First-principles data

With DFT (PBE), we obtain for O substituting for B (site 1 of 2) in beta-MoB2 in R-3m (1 in 16) (remark: doubtful: it includes the strain energy of another functional's geometry) a substitution energy of 1.22 eV.
Calculations on Sc$_{4}$Y$_{2}$AlGaN$_{8}$ in Fmmm with DFT (PBEsol) (remark: doubtful) yield a mean electron mass of 0.21 electron masses.
Calculations on CuO in P4$_{2}$/mmc with DFT (PBE) yield an energy of formation of -0.54 eV per atom. As measured, CuO (tenorite, C2/c) has a formation enthalpy of -157.3 kJ/mol (298 K).
Calculations on Bi$_{2}$Br$_{3}$I$_{3}$ in Cm with DFT-LDA (remark: doubtful: it includes the strain energy of another functional's geometry) yield an energy of formation of -0.91 eV per atom.
Calculations on a neutral vacancy on the Al sublattice (V$_\text{Al}$) in AlN (36-atom simulation cell, Al-rich chemical potentials) with MACE-MPA-0 (machine-learned potential) yield a defect formation energy of 8.36 eV.
Calculations on a freestanding sheet of Nb$_{2}$S$_{3}$Te in Pmn2$_{1}$ (layer count 4) with DFT (PBEsol) yield a density of states within about 0.2 eV of the Fermi level of 0.748 states/eV per atom.
With DFT (PBE), we obtain for a neutral vacancy on the C sublattice (V$_\text{C}$) (site 2 of 3) in Zr$_{3}$Ta$_{2}$C$_{5}$ in C2/m (30-atom cell, chemical potentials of the pure elements) a defect formation energy of 0.55 eV.
Calculations on a neutral vacancy on the Be sublattice (V$_\text{Be}$) (site 2 of 2) in Be$_{3}$ZnO$_{4}$ in Amm2 (32-atom simulation cell) with DFT (PBE) yield a mean outward shift of the defect site's first shell of neighbours of 0.307 Å and a largest shift of a host atom of 0.350 Å.
Calculations on a neutral Si-on-Ir antisite (Si$_\text{Ir}$) in Hf$_{2}$IrPtSi$_{2}$ in Pmc2$_{1}$ (24-atom cell, chemical potentials of the pure elements) with r2SCAN meta-GGA yield a defect formation energy of 2.27 eV.
Calculations on β-Sn-type InSb(1 0 0) surface (slab thickness = 14.9 Å) with r2SCAN meta-GGA yield a surface energy of 0.42 J/m².
With optB88-vdW, we obtain for Sc$_{2}$MnAlC in P4/mmm a density of states within about 0.4 eV of the Fermi level of 0.436 states/eV per atom.
Calculations on ScBiSb$_{2}$Te$_{6}$ in Cm with rVV10 yield a volume of 34.0 Å³ per atom.
Calculations on the (110) surface of AuPt in P4/mmm (7.9 Å film) with DFT (PBEsol) yield a surface energy of 1.64 J/m².
Calculations on an Al dopant on a Ge site (Al$_\text{Ge}$) (site 6 of 7) in Ge$_{7}$C in Cm (Al doping level: 3.57%) with DFT (PBEsol) yield a density of states within about 0.4 eV of the Fermi level of 0.126 states/eV per atom.
With DFT (PBE), we obtain for Fe$_{3}$Ni$_{2}$(0 0 1) surface in C2/m (slab thickness = 16.5 Å) a mean distance to the nearest neighbour of 2.463 Å, a distance between the film's outermost nuclei of 15.20 Å and a shortest distance between two atoms of 2.416 Å.
With r2SCAN meta-GGA, we obtain for a neutral vacancy on the W sublattice (V$_\text{W}$) in CsNbWO$_{6}$ in Imma (36-atom simulation cell) a net spin moment of the cell of 6 μB and a largest spin moment on one atom of 0.698 μB.
With PW91, we obtain for Pd(0 0 1) surface (slab thickness = 11.6 Å) a density of states within about 0.2 eV of the Fermi level of 2.099 states/eV per atom.
Calculations on MgO with DFT (PBEsol) yield a theoretical widest gap near the Fermi level of 4.620 eV and a theoretical gap between filled and empty levels of 4.620 eV. Measurements on it find a band gap of 7.8 eV (direct).
With r2SCAN meta-GGA, we obtain for a vanadium dopant on a Nb site in NbSi$_{2}$ in P3$_{1}$12 (1 out of 9) a density of states within about 0.4 eV of the Fermi level of 0.323 states/eV per atom.
With rev-vdW-DF2, we obtain for a freestanding sheet of 2H-WSSe in P6$_{3}$mc (layer count 2) (remark: doubtful) an electron affinity of 3.56 eV.
Calculations on Ca$_{3}$Si$_{5}$Ge in R3 with DFT (PBE) yield a density of states within about 0.4 eV of the Fermi level of 0.177 states/eV per atom and an energy of mixing from CaGe2 and CaSi2 in the P-3m1 structure of 6.446 meV/atom.
With DFT (PBE), we obtain for AlBAs2 in P-4m2 (remark: doubtful: the cell and its end members may not have kept one structure) an energy of mixing from BAs and AlAs in the F-43m structure of 217.3 meV/atom.
With DFT (PBE), we obtain for Au$_{5}$CuSn$_{6}$(10-10) surface in P-3m1 (slab thickness = 11.4 Å) a density of states within about 0.2 eV of the Fermi level of 0.512 states/eV per atom.
With MACE-MPA-0 (machine-learned potential), we obtain for SiO$_{2}$(1 1 0) surface in I-4 (slab thickness = 6.3 Å) (remark: doubtful) a surface energy of 1.59 J/m². Experiment gives SiO2 (amorphous) a mean surface energy of 0.259 J/m² (296 K, surface in air, HF solution calorimetry).
With DFT (PBE), we obtain for CrGeTe$_{2}$(0 0 1) surface in Pnnm (slab thickness = 8.2 Å) a surface energy of 0.32 J/m².
Calculations on a Nb dopant on a Hf site (Nb$_\text{Hf}$) (site 1 of 2) in Hf$_{3}$ZrO$_{8}$ in Amm2 (1 out of 6) with r2SCAN meta-GGA (remark: doubtful) yield a largest spin moment on one atom of 0.468 μB.
Calculations on the (100) surface of AgBiSCl2 in Cmcm (8.0 Å film) with DFT (PBE) yield an electron affinity of 4.58 eV.
With HSE06@PBE, we obtain for Ge$_{5}$S$_{2}$Te$_{3}$(0 1 0) surface in Cm (slab thickness = 8.0 Å) an electron affinity of 3.79 eV.
With DFT (PBE), we obtain for Ta$_{2}$Nb$_{5}$WC$_{2}$N$_{6}$ in I4mm (remark: doubtful: it includes the strain energy of another functional's geometry) an energy of mixing from TaNb3CN3 and TaW3CN3 in the P4mm structure of 23.33 meV/atom.
Calculations on the (0001) surface of 4H-Ge in P63/mmc (19.7 Å film, hydrogen-capped) with PBE0 yield an ionization potential of 4.87 eV.
With HSE06 hybrid DFT, we obtain for chalcopyrite ZnSnAs$_{2}$(1 1 0) surface (slab thickness = 10.3 Å) a theoretical smallest direct gap of 1.069 eV. Measurements on bulk ZnSnAs2 (I-42d) find a band gap of 0.7 eV.
Calculations on double perovskite Ba$_{2}$YTaO$_{6}$(1 1 0) surface in Fm-3m (slab thickness = 11.9 Å) with DFT (PBEsol) yield a theoretical smallest direct gap of 2.526 eV. In experiments on bulk Ba2YTaO6 (Fm-3m), the band gap is 4.6 eV (powder, diffuse reflectance).